DFT results

According to LDA, Cu3Se2 [P-42_1m, No. 113] (shear strain of +6.75% between the [001] and [110] directions) has a density of electronic states g(E) within roughly 0.2 eV on either side of the Fermi level of 0.750 states/eV per atom. According to rSCAN, technetium(IV) oxide [P4_2/mnm, No. 136] has a density of electronic states g(E) within roughly 0.2 eV on either side of the Fermi level of 0.597 states/eV per atom. At the LDA level, Ru2CO [P-6m2] shows a density of electronic states g(E) within roughly 0.2 eV on either side of the Fermi level of 0.898 states/eV per atom. At the GGA-PBE level, SnSiGe2 [R3m, No. 160] (remark: doubtful) shows a density of electronic states g(E) within roughly 0.2 eV on either side of the Fermi level of 0.049 states/eV per atom. According to GGA-PBE, VNbCSi [R3m] (-1.5% biaxial strain in the (0001) plane, other dimensions held) has a density of electronic states g(E) within roughly 0.2 eV on either side of the Fermi level of 0.918 states/eV per atom, a Fermi velocity averaged over the Fermi surface of 3.399 10⁵ m/s, a total energy per atom referenced to zero strain of 7.961 meV/atom and an average in-plane normal stress (+ tensile, − compressive) of -6.180 GPa. According to GGA-PBEsol, orthorhombic SnPd (biaxial ε_∥ = -0.5%, (010) plane) has a density of electronic states g(E) within roughly 0.2 eV on either side of the Fermi level of 0.238 states/eV per atom, a total energy per atom referenced to zero strain of 0.188 meV/atom and an average in-plane normal stress (+ tensile, − compressive) of -0.446 GPa. At the r²SCAN level, Ti2Ta2NbCo5 [P4/mmm] (-3% biaxial strain in the (110) plane) shows a density of electronic states g(E) within roughly 0.2 eV on either side of the Fermi level of 1.090 states/eV per atom. At the GGA-PBE level, Lu6GaAlC2 [P4/mmm] (remark: doubtful) shows a density of electronic states g(E) within roughly 0.2 eV on either side of the Fermi level of 0.158 states/eV per atom. According to GGA-PBEsol, AlCuMn6C2 [P4/mmm, No. 123] has a density of electronic states g(E) within roughly 0.2 eV on either side of the Fermi level of 0.745 states/eV per atom, a spin polarization ratio near the Fermi energy of -17.65 %, a G_VRH of 114.4 GPa, a Hill-averaged Young's modulus of 288.5 GPa, an elastic stiffness constant C11 of 442.5 GPa and an elastic stiffness constant C12 of 82.59 GPa. According to r2SCAN+rVV10, Zr3Hf3C4 [P3m1, No. 156] has a density of electronic states g(E) within roughly 0.2 eV on either side of the Fermi level of 0.215 states/eV per atom. According to LDA, AlTl3 [P-6m2, No. 187] (P = 2 GPa) (remark: doubtful) has a density of electronic states g(E) within roughly 0.2 eV on either side of the Fermi level of 0.329 states/eV per atom. According to LDA, NiPtCo2 [P4/mmm, No. 123] has a density of electronic states g(E) within roughly 0.2 eV on either side of the Fermi level of 1.077 states/eV per atom, a Fermi velocity averaged over the Fermi surface of 3.311 10⁵ m/s, a spin polarization ratio near the Fermi energy of -63.70 % and a maximum site-projected spin moment of 1.802 μ_B. According to GGA-PBE, CrTaN2 [P-6m2, No. 187] has a density of electronic states g(E) within roughly 0.2 eV on either side of the Fermi level of 0.622 states/eV per atom, a Fermi velocity averaged over the Fermi surface of 1.939 10⁵ m/s, a spin polarization ratio near the Fermi energy of 73.38 % and a maximum site-projected spin moment of 0.829 μ_B. At the PBE+D3(BJ) level, TiNbS4 [P-6m2, No. 187] shows a density of electronic states g(E) within roughly 0.2 eV on either side of the Fermi level of 0.532 states/eV per atom. At the LDA level, Sn4Cu [Ccce, No. 68] shows a density of electronic states g(E) within roughly 0.2 eV on either side of the Fermi level of 0.400 states/eV per atom. According to LDA, TiPS3 [R-3] (on the lattice of TiPSe3) has a density of electronic states g(E) within roughly 0.2 eV on either side of the Fermi level of 0.704 states/eV per atom, a spin polarization ratio near the Fermi energy of 4.10 % and a maximum site-projected spin moment of 0.143 μ_B. At the r²SCAN level, antifluorite dipotassium hexabromoosmate shows a density of electronic states g(E) within roughly 0.2 eV on either side of the Fermi level of 0.566 states/eV per atom, a spin polarization ratio near the Fermi energy of -100 % and a maximum site-projected spin moment of 1.250 μ_B. According to LDA, ZnY [Pm-3m, No. 221] (keeping the LaZn lattice) has a density of electronic states g(E) within roughly 0.2 eV on either side of the Fermi level of 1.175 states/eV per atom, a G_VRH of 26.83 GPa, a Hill-averaged Young's modulus of 65.63 GPa, an elastic stiffness constant C11 of 68.07 GPa, an elastic stiffness constant C12 of 25.18 GPa and an elastic stiffness constant C44 of 31.17 GPa. Measurements on unstrained ZnY (Pm-3m) find a C11 of 99.7 GPa (single crystal, single-crystal measurement), a C12 of 46.5 GPa (single crystal, single-crystal measurement) and a C44 of 47.3 GPa (single crystal, single-crystal measurement). According to MS2, NiIrSi2 [Pmn2_1, No. 31] (shear strain of +0.75% between the [100] and [001] directions) has a density of electronic states g(E) within roughly 0.2 eV on either side of the Fermi level of 0.160 states/eV per atom. According to WC, IrCo3 [P-6m2] (-2% biaxial strain in the (0001) plane) has a density of electronic states g(E) within roughly 0.2 eV on either side of the Fermi level of 1.230 states/eV per atom, a Fermi velocity averaged over the Fermi surface of 2.688 10⁵ m/s, a spin polarization ratio near the Fermi energy of 0.54 % and a maximum site-projected spin moment of 1.671 μ_B. At the GGA-PBEsol level, a 2D slab of TaCrSe4 (-0.8% uniaxial strain along the shortest lattice vector) shows a density of electronic states g(E) within roughly 0.2 eV on either side of the Fermi level of 0.383 states/eV per atom, a spin polarization ratio near the Fermi energy of 12.56 %, a maximum site-projected spin moment of 2.477 μ_B, a total energy per atom referenced to zero strain of 0.559 meV/atom and a 2D uniaxial stress σ (positive in tension) of -0.564 N/m. According to r²SCAN, AlGaTi2 [Cmmm, No. 65] has a density of electronic states g(E) within roughly 0.2 eV on either side of the Fermi level of 0.737 states/eV per atom and a Fermi velocity averaged over the Fermi surface of 3.668 10⁵ m/s. According to r²SCAN, copper thiogallate [R-3m, No. 166] (+3% equibiaxial strain in (0001), other strain components zero) has a density of electronic states g(E) within roughly 0.2 eV on either side of the Fermi level of 0.304 states/eV per atom, a Fermi velocity averaged over the Fermi surface of 3.727 10⁵ m/s, a total energy per atom referenced to zero strain of 20.25 meV/atom and an average in-plane normal stress (+ tensile, − compressive) of 6.526 GPa. According to LDA+SOC, MoZrS4 [P-6m2, No. 187] (+1.5% [11-20] uniaxial strain) (remark: doubtful) has a density of electronic states g(E) within roughly 0.2 eV on either side of the Fermi level of 0.185 states/eV per atom. At the GGA-PBE level, Laves phase Bi2Rb (biaxial ε_∥ = -1%, (001) plane) (remark: doubtful: the k-mesh, or the interpolation on it, may be too coarse) shows a density of electronic states g(E) within roughly 0.2 eV on either side of the Fermi level of 0.660 states/eV per atom. At the WC level, dicalcium germanide [P6_3/mmc, No. 194] (P = 8 GPa) shows a density of electronic states g(E) within roughly 0.2 eV on either side of the Fermi level of 0.079 states/eV per atom. At the LDA level, PdPtIr2Si4 [Pm, No. 6] (keeping the Ir2PtCoSi4 lattice) shows a density of electronic states g(E) within roughly 0.2 eV on either side of the Fermi level of 0.220 states/eV per atom. At the LDA level, GeSb2S4 [R-3m, No. 166] shows a density of electronic states g(E) within roughly 0.2 eV on either side of the Fermi level of 0.404 states/eV per atom. At the rSCAN level, WIrO5 [Amm2, No. 38] (+1.6% equibiaxial strain in (001), other strain components zero) shows a density of electronic states g(E) within roughly 0.2 eV on either side of the Fermi level of 0.262 states/eV per atom, a total energy per atom referenced to zero strain of 12.53 meV/atom and an average in-plane normal stress (+ tensile, − compressive) of 9.535 GPa. According to GGA-PBEsol, PbSi4Ge5 [I-4m2, No. 119] (remark: doubtful) has a density of electronic states g(E) within roughly 0.2 eV on either side of the Fermi level of 0.082 states/eV per atom. According to GGA-PBEsol, NbTaP2 [Pmm2, No. 25] has a density of electronic states g(E) within roughly 0.2 eV on either side of the Fermi level of 0.178 states/eV per atom. According to GGA-PBEsol, Sn2Co2CuAg3 [Amm2, No. 38] (-3% [100] uniaxial strain) has a density of electronic states g(E) within roughly 0.2 eV on either side of the Fermi level of 0.740 states/eV per atom, a spin polarization ratio near the Fermi energy of -42.10 %, a maximum site-projected spin moment of 0.947 μ_B, a total energy per atom referenced to zero strain of 4.017 meV/atom and a uniaxial stress (tension positive) of -2.419 GPa.